## Mg3Hg2Cd (Pmma)
DFT-r2SCAN results
theoretical density: 7.85 g/cm^3
energy of cohesion: 1.37 eV per atom
density of states at the Fermi level: 0.314 per eV per atom

## Cs<sub>2</sub>TeO<sub>3</sub> (P-3m1)
DFT-HSE06 results
theoretical smallest valence-to-conduction band separation at the same k-point: 4.84 eV

## Zr3Se4 (P63/m)
DFT-r2SCAN results
theoretical density: 5.48 g/cm^3
decomposition energy (negative if stable): 20 meV/atom
energy of cohesion: 5.44 eV per atom
density of states at the Fermi level: 0.23 per eV per atom

## RbGeI<sub>3</sub> (R3c)
r²SCAN+rVV10 results
net magnetic moment μ: 0.00 μ_B/atom

## TbMnO<sub>3</sub> (Cmcm)
DFT-r2SCAN results
remark: 4f moments left out; the magnetic order is undecided
net magnetic moment μ: 0.80 μ_B/atom

## GeSiS<sub>4</sub> (I-4)
r²SCAN+D4 results
theoretical density: 2.80 g/cm^3
decomposition energy (negative if stable): 0 meV/atom

## PbMo<sub>6</sub>S<sub>8</sub> Chevrel phase
DFT-r2SCAN results
remark: the magnetic order is undecided
largest local moment: 0.13 μB
magnetic polarization J: 0.06 T
abs(P(E<sub>F</sub>)): 11 %
ferromagnetic stabilization energy relative to the lowest competing magnetic order: 1 meV per magnetic atom

## Au<sub>3</sub>NbTe<sub>4</sub> (P6<sub>3</sub>/mmc)
DFT-HSE06 results
theoretical E<sub>g</sub>: 0.00 eV

## Li<sub>3</sub>PH(BH<sub>4</sub>) (P1)
G0W0 from r²SCAN (without spin-orbit coupling, for such light atoms) results
theoretical G0W0+SOC direct band gap: 4.92 eV
theoretical energy difference between the lowest direct and fundamental quasiparticle gaps (G₀W₀ including spin–orbit coupling): 0.94 eV

## La2WO6 (I-42m)
DFT-r2SCAN results
theoretical density: 6.18 g/cm^3
decomposition energy (negative if stable): 105 meV/atom
energy of cohesion: 6.82 eV per atom

## HgIF (Pmmn)
r²SCAN+D4 results
remark: without LO-TO splitting
top zone-centre optical mode: 284 1/cm

## Y<sub>2</sub>ON (I4<sub>1</sub>/amd)
linear response in r²SCAN results
electron-phonon coupling constant: 0.42

## YIr<sub>3</sub>BeGa (P-6m2)
a learned potential, which relaxed it where DFT didn't results
relaxed volume (MLIP only): 15.73 Å3/atom
energy of formation from structural optimisation using only a machine-learning force field: -0.642 eV per atom
energy above hull after MLIP-only relaxation: 83 meV/atom

## ScTeI (Pmmn)
r²SCAN+D4 results
net magnetic moment μ: 0.00 μ_B/atom

## double perovskite La<sub>2</sub>MgZrO<sub>6</sub>
PBE0 results
bandgap calculated with the PBE0 hybrid functional: 5.84 eV

## ThSbTe (P4/nmm)
r²SCAN+rVV10 results
V/N: 29.9 Å3/atom

## BaPb<sub>2</sub>F<sub>6</sub> (P-31m)
DFT-r2SCAN results
V/N: 21.1 Å3/atom

## TaO(PO<sub>4</sub>) (Imm2)
DFT-r2SCAN results
V/N: 11.8 Å3/atom
lab value: TaO(PO4) (P21/c): volume = 14.08 Å³/atom (diffraction)

## PrYO<sub>3</sub> (Pnma)
DFT-r2SCAN results
static dielectric constant: 28.7

## PbBrCl (F-43m)
DFT-r2SCAN results
theoretical density: 5.75 g/cm^3
decomposition energy (negative if stable): 45 meV/atom

## ScAlN<sub>2</sub> (Pmc2<sub>1</sub>)
DFT-HSE06 results
theoretical E<sub>g</sub>: 4.24 eV

## SnGeI<sub>4</sub> (P2<sub>1</sub>/m)
rev-vdW-DF2 results
theoretical density: 4.98 g/cm^3
decomposition energy (negative if stable): 41 meV/atom

## CuAl3 (P4/mmm)
r²SCAN+rVV10 results
formation energy per atom: -0.09 eV per atom

## Sc<sub>2</sub>InC MAX phase
r²SCAN+rVV10 results
theoretical density: 4.89 g/cm^3
decomposition energy (negative if stable): 6 meV/atom
energy of cohesion: 5.39 eV per atom
density of states at the Fermi level: 0.26 per eV per atom

## Tl<sub>2</sub>CuI<sub>3</sub> (Cmcm), treated as non-magnetic
r²SCAN+rVV10 results
theoretical E<sub>g</sub>: 2.02 eV

## La<sub>3</sub>Cu<sub>4</sub>P<sub>4</sub>O<sub>2</sub> (I4/mmm)
r²SCAN+rVV10, from the Fermi surface results
mean intraband plasma frequency: 2.71 eV

## Tl<sub>3</sub>PO<sub>4</sub> (P6<sub>3</sub>)
DD-RSH-CAM with spin-orbit coupling results
theoretical DD-RSH-CAM minimum direct gap minus fundamental gap: 0.41 eV

## B1 MgTe
r²SCAN+rVV10 results
electron effective mass m*: 0.24 m₀

## Li<sub>5</sub>NpO<sub>6</sub> (C2/m), element: Np
harmonic phonons in HSE06 (as a correction to r²SCAN's) results
HSE06-calculated single-axis √⟨u²⟩ of Np at T = 0 K: 0.026 Å
HSE06-calculated single-axis √⟨u²⟩ of Np at T = 298 K: 0.063 Å

## Hg2MoTe2O8 (P-1)
DFT-r2SCAN results
formation energy per atom: -1.20 eV per atom

## CsMoO<sub>2</sub>(AsO<sub>4</sub>) (Fddd)
DFT-r2SCAN results
formation energy per atom: -1.89 eV per atom

## Tl<sub>3</sub>PS<sub>4</sub> (R3m)
r²SCAN+rVV10 results
net magnetic moment μ: 0.00 μ_B/atom